When SnGeSi₂ in I-42d is calculated with HSE06, the calculated band gap is 1.04 eV.
We ran r2SCAN+rVV10 on CoSbS in P2₁3 and found that its calculated band gap is 0.81 eV. Measurements on CoSbS (Pbca) find a band gap of 0.69 eV (thermal gap from high-temperature resistivity, Arrhenius fit of resistivity).
When Ca6La6ScGa12Hf6SbO48 in R-3 is calculated with r2SCANh, the calculated band gap is 2.75 eV.
When VNaO₃ in Cc is calculated with HSE06, the calculated band gap is 3.13 eV. Experiment gives VNaO3 (C2/c) a band gap of 3.1 eV (powder, 295 K, diffuse reflectance).
When Be₂Ge in Fm-3m is calculated with r2SCAN, the calculated band gap is 0.00 eV.
When Ag2NOF7 in C2 is calculated with r2SCAN+rVV10, the calculated band gap is 1.76 eV.
We ran HSE06 on Mg11Zn(NO3)2(OH)14F8 in P1 and found that its calculated band gap is 4.39 eV.
We ran HSE06+D3 on SnAlAuTe₄ in P2/m and found that its calculated band gap is 0.00 eV.
When NiMn2GaO6 in P1 is calculated with r2SCANh, the calculated band gap is 0.77 eV.
We ran HSE06 on TmRhTe in F-43m (remark: 4f levels left out) and found that its calculated band gap is 0.57 eV.
We ran r2SCAN+rVV10 on PSe in P21/c and found that its calculated band gap is 2.30 eV.
When BeGeB2P4 in I-4 is calculated with r2SCAN, the calculated band gap is 0.64 eV.
We ran HSE06 on Al₂SiS in I-42d and found that its calculated band gap is 1.75 eV.
We ran DD-r2SCANH with spin-orbit coupling on Ba4GaSb3O12 in I41/amd and found that its calculated band gap is 1.41 eV.
When TiP₂O₇ in Pc is calculated with HSE06, the calculated band gap is 5.38 eV.
We ran r2SCAN on Na3AlNb2O6 in R-3m and found that its calculated band gap is 1.93 eV.
We ran r2SCAN+U on BaCu10O6 in P42212 and found that its calculated band gap is 1.15 eV.
When Sr₃As₂O₈ in R-3m is calculated with HSE06, the calculated band gap is 6.15 eV.
We ran HSE06 on RbGa3S5 in P21/c and found that its calculated band gap is 3.95 eV.
We ran r2SCAN on BeTcCr₃ in R3m and found that its calculated band gap is 0.00 eV.
We ran HSE06 on Ga₂MgN₂ in R-3m and found that its calculated band gap is 2.35 eV.
We ran HSE06 on Be₂BPN₄ in I-4 and found that its calculated band gap is 5.11 eV.
We ran HSE06 on SiBCP in P3m1 and found that its calculated band gap is 1.45 eV.
When Sn₂HfPb₄TeO₁₃ in P2₁ is calculated with HSE06, the calculated band gap is 2.58 eV.
When Cs3CuSn4 in Pmmn is calculated with HSE06, the calculated band gap is 1.11 eV.
We ran r2SCAN+rVV10 on Bi₃Pb₄ in I-43d and found that its calculated band gap is 0.00 eV.
When VCu₂LiS₄ in P-42m is calculated with HSE06, the calculated band gap is 1.96 eV.
We ran HSE06 on Ca₂TeSe in R-3m and found that its calculated band gap is 2.30 eV.
When BiS₂ in C2/m is calculated with r2SCAN+rVV10, the calculated band gap is 1.26 eV. Measurements on BiS2 (monoclinic high-pressure phase, C2/m) find a band gap of 1.1 eV (powder, UV-Vis-NIR spectroscopy).
We ran r2SCAN on AlZnP₂N₅ in Cm and found that its calculated band gap is 3.08 eV.
When Ag2PdPtS4 in Pbam is calculated with HSE06, the calculated band gap is 0.91 eV.
We ran HSE06 on SiSF₈ in R3 and found that its calculated band gap is 7.15 eV.